{"compound": "In4Al2P3Sb3", "space_group": "Cm", "system": "+3.6% uniaxial strain along [100], other dimensions held", "method": "r2SCAN meta-GGA", "remark": "doubtful: the gap is so narrow that the bands may be crossed or inverted", "calculated smallest direct gap [eV]": 0.073}
{"compound": "gray selenium (Se)", "method": "PBE+D3(BJ)", "volume [Å³ per atom]": 24.4, "experiment": "volume = 26.10 Å³/atom (diffraction)"}